DFT results

With G0W0 from r²SCAN, we obtain for Y<sub>2</sub>Br<sub>3</sub> (space group C2/m, #12) a calculated G₀W₀ quasiparticle band gap of 1.37 eV.

With G0W0 from r²SCAN, we obtain for AgMg2InTe4 (space group I-42m) a calculated G₀W₀ quasiparticle band gap of 2.42 eV.

With G0W0 from r²SCAN, we obtain for lithium aluminum selenide (space group Pna21, no. 33) (atoms: as cut) a calculated G₀W₀ quasiparticle band gap of 5.06 eV. When it is measured, the band gap is 3.6 eV (powder, optical band gap).

With G0W0 from r²SCAN, we obtain for InSeS (space group P2<sub>1</sub>/c, #14) a calculated G₀W₀ quasiparticle band gap of 1.66 eV.

With G0W0 from r²SCAN, we obtain for Sr<sub>4</sub>LaO(BO<sub>3</sub>)<sub>3</sub> (space group Cm, #8) a calculated G₀W₀ quasiparticle band gap of 6.79 eV.

Calculations on ZnSbO<sub>3</sub> (space group R3, #146) with G0W0 from r²SCAN yield a calculated G₀W₀ quasiparticle band gap of 2.59 eV.

Calculations on α-BeSO<sub>4</sub> (atoms: as cut) with G0W0 from r²SCAN yield a calculated G₀W₀ quasiparticle band gap of 11.17 eV.

Calculations on AsSe<sub>2</sub> (space group C2, #5) with G0W0 from r²SCAN yield a calculated G₀W₀ quasiparticle band gap of 1.95 eV.

With G0W0 from r²SCAN, we obtain for AgBi5Nb4O18 (space group Cm) a calculated G₀W₀ quasiparticle band gap of 3.60 eV.

With G0W0 from r²SCAN, we obtain for cubic Ag<sub>2</sub>MoO<sub>4</sub> a calculated G₀W₀ quasiparticle band gap of 3.50 eV. When Ag2MoO4 (Fd-3m) is measured, the optical gap is 3.38 eV (the highest of five samples, the lowest being 3.30 eV, at an unstated temperature, by diffuse reflectance, on a powder).

With G0W0 from r²SCAN, we obtain for Bi2WO6 (space group Aea2) a calculated G₀W₀ quasiparticle band gap of 3.43 eV.

Calculations on Cs<sub>2</sub>(OH)Cl (space group P2<sub>1</sub>/m, #11) with G0W0 from r²SCAN yield a calculated G₀W₀ quasiparticle band gap of 6.61 eV.

Calculations on phenakite-type Be<sub>2</sub>GeO<sub>4</sub> with G0W0 from r²SCAN yield a calculated G₀W₀ quasiparticle band gap of 7.58 eV.

Calculations on BiInSe<sub>3</sub> (space group Ama2, #40) with G0W0 from r²SCAN yield a calculated G₀W₀ quasiparticle band gap of 1.95 eV. As measured, BiInSe3 (alloy, R-3m) has a band gap of 0.85 eV (film, optical).

Calculations on zircon (ZrSiO<sub>4</sub>) with G0W0 from r²SCAN yield a calculated G₀W₀ quasiparticle band gap of 7.30 eV. In the lab, it shows a band gap of 6.5 eV (body-centred tetragonal, approximate experimental value).

Calculations on BaGeO3 (space group P21/c) with G0W0 from r²SCAN yield a calculated G₀W₀ quasiparticle band gap of 6.20 eV.